DFT results

thortveitite-type In₂Si₂O₇ by HSE06 → calculated electronic band gap 4.75 eV
tetragonal AgCu₂SbS₄ (I-4, No. 82) by HSE06 → calculated electronic band gap 0.48 eV
double perovskite Sr₂MnTeO₆ (P2₁/c, No. 14) by HSE06 → calculated electronic band gap 2.40 eV
Ag2SiSe3 (P21/c) by HSE06 → calculated electronic band gap 1.68 eV
monoclinic ordered In₀.₇₅Al₀.₂₅N (Cm, No. 8) by HSE06 → calculated electronic band gap 1.47 eV
tetragonal TmCuMo₂O₈ (thulium copper molybdenum oxide) (I-4, No. 82) by HSE06 (remark: 4f levels left out) → calculated electronic band gap 1.98 eV
tetragonal CsLiZnO₂ (cesium lithium zinc oxide) (I-4m2, No. 119) by DD-r2SCANH with spin-orbit coupling → calculated electronic band gap 5.60 eV
Bi2O2(TeO3) (Aem2) by r2SCANh → calculated electronic band gap 3.39 eV [observed: band gap 3.21 eV]